DFT results

Formula & Space group & System & lab value & Theory & Result \\
\hline
trigonal In1 N3 Sc2 & P-3m1 & - & - & PBEsol & lattice parameter a 3.218 Å; length of lattice vector c 7.769 Å; calculated density 5.880 g/cm³; mean NN distance 2.246 Å; minimum interatomic distance 2.228 Å \\
rock-salt YN & Fm-3m & - & a = 4.877 Å (NaCl type, 296 K), density = 5.87 g/cm³ (cubic) & r2SCAN & lattice parameter a 4.896 Å; calculated density 5.824 g/cm³; mean NN distance 2.448 Å; minimum interatomic distance 2.448 Å \\
rhombohedral LaAlO3 & R-3c & - & a = 3.792 Å (pseudocubic, 298 K, pseudocubic cell) & PBEsol & lattice parameter a 5.353 Å; length of lattice vector c 13.05 Å \\
B1 HfN & - & point defect S_N, 1 out of 16 & - & PBEsol & lattice parameter a 4.542 Å; mean distance between the dopant and its 6 nearest neighbours 2.431 Å; change in cell volume per atom 3.005 % \\
monoclinic Ga1 O3 Sc1 & C2/m & point defect N_O (next to 1 Ga and 2 Sc), x_N = 8.33% & - & PBEsol & lattice parameter a 12.76 Å; b lattice parameter 3.175 Å; length of lattice vector c 5.987 Å; mean distance between the dopant and its 3 nearest neighbours 2.030 Å; change in cell volume per atom 1.011 % \\
trigonal Cd1 S2 Zn1 & P3m1 & - & - & PBEsol & lattice parameter a 3.932 Å; length of lattice vector c 19.56 Å \\
tetragonal Cu1 S4 Ti2 & I4_1/amd & point defect Sn_Ti, 1 out of 8 & - & PBEsol & lattice parameter a 7.039 Å; length of lattice vector c 9.948 Å; mean distance between the dopant and its 6 nearest neighbours 2.588 Å; change in cell volume per atom 2.325 % \\
wurtzite SiC & - & point defect B_C, 1 out of 18 & - & PBEsol & lattice parameter a 3.086 Å; length of lattice vector c 5.085 Å; mean distance between the dopant and its 4 nearest neighbours 1.940 Å; change in cell volume per atom 1.251 % \\
tetragonal S1 Se1 Zn2 & P-4m2 & point defect Te_S, 1 out of 8 & - & PBE & lattice parameter a 3.983 Å; length of lattice vector c 5.635 Å; mean distance between the dopant and its 4 nearest neighbours 2.617 Å; change in cell volume per atom 2.452 % \\
tetragonal N3 Ti2 Zr1 & I4/mmm & point defect Mo_Ti, 1 out of 10 & - & r2SCAN & lattice parameter a 3.101 Å; length of lattice vector c 13.13 Å; mean distance between the dopant and its 6 nearest neighbours 2.251 Å; change in cell volume per atom 0.272 % \\
rhombohedral Hf2 Se6 Zr1 & R-3 & - & - & PBE+D3(BJ) & lattice parameter a 6.449 Å; length of lattice vector c 18.21 Å; calculated density 7.001 g/cm³; mean NN distance 2.671 Å; average interlayer distance d 6.071 Å \\
rhombohedral Al1 Ga2 In1 O6 & R3 & - & - & PBE & lattice parameter a 5.143 Å; length of lattice vector c 13.65 Å \\
GaAlNAs & R3m & Fe substituting for Ga, 1 in 7 & - & PBE & lattice parameter a 3.448 Å; length of lattice vector c 18.50 Å; mean dopant–nearest-neighbour distance 1.880 Å; change in cell volume per atom -4.425 % \\
trigonal Hf1 Pt1 Se3 Te1 & P3m1 & at a (0001) biaxial strain of -1% & - & PBE+D3(BJ) & lattice parameter a 3.753 Å; length of lattice vector c 11.51 Å \\
rock-salt AgBr & Fm-3m & - & a = 5.77 Å (fcc) & PBEsol & lattice parameter a 5.673 Å \\
rhombohedral Ge2 Pb1 Si1 & R3m & - & - & PBEsol & lattice parameter a 4.172 Å; length of lattice vector c 20.72 Å \\
Ba2TiSnO6 & Fm-3m & In substituting for Sn, 1 in 4 & - & r2SCAN & lattice parameter a 8.164 Å; mean distance between the dopant and its 6 nearest neighbours 2.158 Å; change in cell volume per atom 1.184 % \\
rhombohedral La1 Pt2 Si1 & R-3m & - & - & PBEsol & lattice parameter a 4.185 Å; length of lattice vector c 15.67 Å \\
MoCrO5S & Pm & - & - & PBE+D3(BJ) & lattice parameter a 4.292 Å; b lattice parameter 6.195 Å; length of lattice vector c 5.555 Å; calculated density 3.147 g/cm³; mean NN distance 1.723 Å; ∠(a, c) of the conventional cell 111.7 ° \\
Cu2Sb-type MnAlGe & - & - & a = 3.91, c = 5.943 Å (tetragonal, X-ray diffraction), density = 5.65 g/cm³ (tetragonal) & PBEsol & lattice parameter a 3.860 Å; length of lattice vector c 5.826 Å; calculated density 5.913 g/cm³; mean NN distance 2.511 Å; minimum interatomic distance 2.504 Å \\
orthorhombic Co2 Ni1 Si6 & Immm & - & - & PBE & lattice parameter a 3.799 Å; b lattice parameter 5.373 Å; length of lattice vector c 11.38 Å; calculated density 4.932 g/cm³; mean NN distance 2.316 Å; minimum interatomic distance 2.310 Å \\
trigonal Hf1 Se4 Sn1 & P-3m1 & point defect I_Se (next to 3 Hf), 1 out of 16 & - & r2SCAN+D3(BJ) & lattice parameter a 3.793 Å; length of lattice vector c 12.59 Å; mean distance between the dopant and its 3 nearest neighbours 2.960 Å; change in cell volume per atom 1.570 % \\
LiRuSn4 & I4/mcm & - & a = 6.626, c = 11.17 Å (diffraction) & PBE & lattice parameter a 6.719 Å; length of lattice vector c 11.30 Å \\
Au5Sn & R32 & Sb substituting for Sn, 1 in 4 & - & r2SCAN & lattice parameter a 5.129 Å; length of lattice vector c 14.59 Å; mean distance between the dopant and its 12 nearest neighbours 2.985 Å; change in cell volume per atom 0.301 % \\
orthorhombic As1 In4 P3 & Amm2 & - & - & PBEsol & lattice parameter a 4.196 Å; b lattice parameter 8.390 Å; length of lattice vector c 11.85 Å \\
monoclinic Au1 In2 Ni1 & C2/m & point defect Pt_Ni (next to 2 Au, 6 In and 2 Ni), x_Pt = 16.7% & - & PBEsol & lattice parameter a 10.90 Å; b lattice parameter 9.038 Å; length of lattice vector c 5.474 Å; mean distance between the dopant and its 10 nearest neighbours 2.770 Å; change in cell volume per atom 1.506 % \\
tetragonal Co2 Fe1 Ni1 & P4/mmm & - & - & PBEsol & lattice parameter a 3.474 Å; length of lattice vector c 3.504 Å \\
rhombohedral Co1 Ni1 Si4 & R-3m & point defect Sn_Si (10-fold site), x_Sn = 25% & - & LDA & lattice parameter a 3.858 Å; length of lattice vector c 19.82 Å; mean distance between the dopant and its 10 nearest neighbours 2.698 Å; change in cell volume per atom 14.00 % \\
rhombohedral As1 Ga6 P5 & R3 & - & - & PBE & lattice parameter a 6.768 Å; length of lattice vector c 19.32 Å \\
monoclinic Ga2O3 & - & point defect N_O (site 3 of 3), x_N = 16.7% & - & PBEsol & lattice parameter a 12.35 Å; b lattice parameter 3.071 Å; length of lattice vector c 5.841 Å; mean distance between the dopant and its 3 nearest neighbours 1.925 Å; change in cell volume per atom 2.188 % \\
orthorhombic OsB2 & Pmmn & point defect C_B, x_C = 25% & - & r2SCAN & lattice parameter a 2.815 Å; b lattice parameter 4.814 Å; length of lattice vector c 4.214 Å; mean distance between the dopant and its 3 nearest neighbours 1.595 Å; change in cell volume per atom -0.427 % \\
trigonal Ge7 Si9 & P3m1 & - & - & PBE & lattice parameter a 3.939 Å; length of lattice vector c 26.04 Å \\